Calculated properties

| Crystal | Space group | Case | Theory | Remark | Result | experimental value |
|---|---|---|---|---|---|---|
| ScCu2GaO4 | P-3m1 | - | DFT (PBEsol) | - | C33 440.7 GPa; C44 22.92 GPa; Poisson's ratio (Hill) 0.353; isotropic aggregate V_P 6.401 km s⁻¹; polycrystalline transverse sound velocity 3.054 km s⁻¹; θ_D from elastic constants 449.2 K | - |
| AgCuAl2 | P-6m2 | - | BLYP | - | density of states N(E) averaged over approximately E_F ± 0.2 eV 0.253 states/eV per atom | - |
| IrCoNiAl3 | P3m1 | - | PET-OMat-S (machine-learned potential) | - | mean atomic volume 12.6 Å^3/atom | - |
| Ni3N | P6_322 | -2% (0001) biaxial strain | DFT (PBE) | - | lattice parameter along the a axis 4.516 Å; unit-cell edge length c 4.406 Å; ρ_calc 8.111 g/cc; average distance from each atom to its closest neighbor 1.873 Å; shortest N–neighbor distance in the first coordination shell 1.873 Å; longest N–neighbour distance in the first coordination sphere 1.873 Å | unstrained Ni3N (P6322): a = 4.622, c = 4.306 Å; unstrained Ni3N (hexagonal, P6322): density 7.66 g/cm³ |
| SbTaP2I2 | P-6m2 | at 2 GPa | PBE+D3(BJ) | - | lattice parameter along the a axis 3.780 Å; unit-cell edge length c 12.24 Å; ρ_calc 6.777 g/cc; average distance from each atom to its closest neighbor 2.764 Å; shortest Ta–neighbor distance in the first coordination shell 2.473 Å; longest Ta–neighbour distance in the first coordination sphere 2.473 Å | - |
| wurtzite MgO | - | - | SevenNet-0 (machine-learned potential) | - | mean atomic volume 12.2 Å^3/atom | MgO (Fm-3m): volume 9.33 Å³/atom (298 K, diffraction) |
| InBAlN3 | P21 | -1.2% uniaxial strain along [010] | DFT (PBEsol) | - | strain-induced change in total energy 1.436 meV/atom; longitudinal stress in uniaxial tension (+) or compression (−) -3.644 GPa | - |
| SnGeSe2 | R-3m | shear strain of +3.6% between the [11-20] and [1-100] directions | DFT (PBE) | - | strain-induced change in total energy 3.749 meV/atom; shearing stress 1.336 GPa | - |
| CaCu5 | P6/mmm | - | DFT (PBE) | - | ΔE_f -0.13 eV per atom | - |
| CsCl-type FeAl | - | -0.8% (001) biaxial strain | DFT (PBEsol) | - | density of states N(E) averaged over approximately E_F ± 0.2 eV 1.096 states/eV per atom; mean Fermi speed 3.112 10⁵ m/s; degree of spin polarisation around E_F -74.29 %; maximum local spin moment 0.751 μB | unstrained FeAl (Pm-3m): ordered moment 0 μB (for Fe) |
| BaCaZr2O6 | Amm2 | - | SevenNet-0 (machine-learned potential) | - | lowest ω_opt(Γ) (< 0 if imaginary) -90.77 cm⁻¹ | - |
| K2VF5 | C2/m | - | PBE+U | - | magnetization M 0.00 μB/atom | - |
| MoCrB4 | P6/mmm | under uniaxial strain of +1.5% in the [1-100] direction | SevenNet-l3i5 (machine-learned potential) | - | strain-induced change in total energy 2.003 meV/atom; longitudinal stress in uniaxial tension (+) or compression (−) 5.078 GPa | - |
| Tl3ClBr2 | P-6m2 | +2.4% (0001) biaxial strain | DFT (PBE) | - | calculated smallest direct gap 2.080 eV | - |
| CaHfFe4 | F-43m | - | DFT (PBE) | - | density of states N(E) averaged over approximately E_F ± 0.2 eV 0.791 states/eV per atom; degree of spin polarisation around E_F 22.27 %; maximum local spin moment 1.684 μB | - |
| Ta4NbC5 | R-3m | - | SevenNet-0 (machine-learned potential) | - | mean atomic volume 11.3 Å^3/atom | - |
| Sc2Al3B3N8 | Pm | at a pressure of 2 GPa | r2SCAN meta-GGA | - | calculated band gap 2.52 eV | - |
| HgBr2 | P42/nmc | - | rev-vdW-DF2 | - | mean atomic volume 33.3 Å^3/atom | HgBr2 (Cmc21): volume 32.73 Å³/atom (diffraction) |
| TaTiCN | R3m | - | SCAN | doubtful: it includes the strain energy of another functional's geometry | ΔE_f -1.22 eV per atom | - |
| Na3BiSe4 | I-43m | - | r2SCAN meta-GGA | - | mean atomic volume 26.8 Å^3/atom | - |
| MoSi2-type Zr2Pd | I4/mmm | - | DFT (PBEsol) | - | ρ_calc 8.233 g/cc; average distance from each atom to its closest neighbor 2.871 Å; lattice parameter along the a axis 3.315 Å; unit-cell edge length c 10.61 Å; mean distance between the zirconium site and the 14 closest atoms 3.142 Å | a = 3.313, c = 10.916 Å (C11b); Zr2Pd (amorphous): density 7.85 g/cm³ (melt-spun metallic glass, nominal composition) |
| Na2Ba2H3F3 | P-4m2 | at a pressure of 12 GPa | DFT (PBEsol) | - | lattice parameter along the a axis 3.963 Å; unit-cell edge length c 7.873 Å; ρ_calc 5.112 g/cc; average distance from each atom to its closest neighbor 2.113 Å; shortest F–neighbor distance in the first coordination shell 1.986 Å; longest F–neighbour distance in the first coordination sphere 2.041 Å | - |
| Ga3AlPSb3 | Cm | - | PET-OMAD-S (machine-learned potential) | - | mean atomic volume 26.3 Å^3/atom | - |
| Si5C3Ge2 | I-4m2 | +3.6% axial strain along [001] at fixed cross-section | DFT (PBE) | - | calculated band gap 0.00 eV | - |